DFT results

| formula | symmetry | measured | functional | calculated E_g^dir [eV] |
|---|---|---|---|---|
| Cs₂O | Fm3̄m | Cs2O (R-3m): smallest direct gap 2.2 eV (powder, 4.2 K, optical absorption) | TASK | 3.376 |
| SnCa₃Sr₃S₈ | R3̄m | - | DD-r2SCANH+SOC | 2.775 |